Simulation summary

Task: estimate the DFT-LDA result for In2Ga4PBi5 in P3m1.
Answer: cell volume per atom 30.4 Å3/atom

Task: estimate the MS2 result for NaSnAs in P3m1.
Answer: cell volume per atom 27.2 Å3/atom

Q: What does HSE give for ordered BaSe₀.₈Te₀.₂ in Immm (remark: without LO-TO splitting)?
A: The highest optical phonon frequency at Γ is 149 cm⁻¹.

Q: What does HSE give for RbCrS₂ in R3m?
A: The formation energy is -1.16 eV per atom.

Q: What does GGA-PBEsol give for Sr₂ZnSbBi in Cmc2₁ (remark: doubtful: a reported test of magnetic order or of stability may not show what is said of it)?
A: The Γ-point frequency of the computational cell's topmost phonon branch is 161.8 cm⁻¹.

Q: What does HSE06+BSE give for ordered MgZn₀.₅Cd₀.₅HfO₄ in Imm2 (constrained to the Mg₂ZnCdPt₂O₈ lattice)?
A: The n(589 nm) with excitonic effects is 1.982.

Task: estimate the HSE result for Mo2RhAg in Pmmm.
Answer: calculated electronic band gap 0.00 eV

Q: What does GGA-PBEsol give for Ta₃Cu₂ in I4/mmm?
A: The cell volume per atom is 15.3 Å3/atom.

Q: What does PET-OMat-S (machine-learned potential) give for YCo4Ga in F-43m (-2% uniaxial strain along [001]) (remark: without LO-TO splitting)?
A: The highest optical phonon frequency at Γ is 300 cm⁻¹.

Task: estimate the r²SCAN result for MgYAu₂Cd₂ in P3̄m1 ((0001) biaxial strain, ε = +0.5%).
Answer: lattice parameter a 4.749 angstrom, lattice parameter c 6.537 angstrom, density 9.520 g cm⁻³, average nearest-neighbor distance ⟨d_NN⟩ 2.879 angstrom, shortest Cd–X distance (X in the first shell) 2.753 angstrom and longest Cd bond length in the first coordination shell 3.498 angstrom

Q: What does PBEsol+SOC give for ZnMoF₆ in R3̄?
A: The maximum site-projected spin moment is 1.678 μB and the magnitude of the largest atomic orbital magnetic moment is 0.224 μB.

Q: What does SevenNet-0 (machine-learned potential) give for Sc₂PbTiO₆ in R3 (remark: without LO-TO splitting)?
A: The highest optical phonon frequency at Γ is 640 cm⁻¹.

Task: estimate the r²SCAN result for NaPt₂Te₃ in R3̄m.
Answer: softest optical mode frequency at q = 0 (negative if unstable) 51.07 cm⁻¹

Task: estimate the MS2 result for LuAgO in P4/nmm (remark: doubtful: it includes the strain energy of another functional's geometry).
Answer: formation energy -2.05 eV per atom

Q: What does SCAN give for Cd2PbSTe2 in P3m1?
A: The calculated electronic band gap is 0.55 eV.

Task: estimate the GGA-PBEsol result for ordered Zn₀.₇₅Hg₀.₂₅S in P4̄3m.
Answer: formation energy -0.66 eV per atom

Task: estimate the GGA-PBEsol result for ordered Cd₀.₅Hg₀.₅S₀.₅Te₀.₅ in Cm (sheared by +1.2% between the [010] and [001] axes).
Answer: strain energy E_s 0.209 meV/atom and shear stress τ 0.190 GPa

Task: estimate the MACE-MPA-0 (machine-learned potential) result for NaAg₂InCl₆ in R3 ((0001) biaxial strain, ε = -4.5%).
Answer: cell volume per atom 24.8 Å3/atom

Task: estimate the r²SCAN result for MnP-type nickel monosilicide (-2% strain applied along the [100] axis).
Answer: cell volume per atom 11.8 Å3/atom
In experiments on unstrained NiSi (Pnma), the volume is 12.09 Å³/atom (diffraction).

Task: estimate the r2SCAN+rVV10 result for GaAsSiS in P3m1.
Answer: cell volume per atom 22.5 Å3/atom

Q: What does SevenNet-0 (machine-learned potential) give for MgAuZn₂ in P4/mmm?
A: The softest optical mode frequency at q = 0 (negative if unstable) is 65.17 cm⁻¹.

Q: What does r²SCAN give for WPd₃ in I4/mmm (at 2.5 gigapascals)?
A: The density of states within about 0.2 eV of the Fermi energy is 0.609 states/eV per atom and the mean Fermi velocity ⟨v_F⟩ is 4.219 10⁵ m/s.

Q: What does MS-B86bl give for MgZn₂O₃ in I4/mmm (remark: doubtful: the cell isn't fully relaxed)?
A: The cell volume per atom is 9.9 Å3/atom.

Q: What does GGA-PBEsol give for KNaCdS2 in P2/c?
A: The cell volume per atom is 32.5 Å3/atom.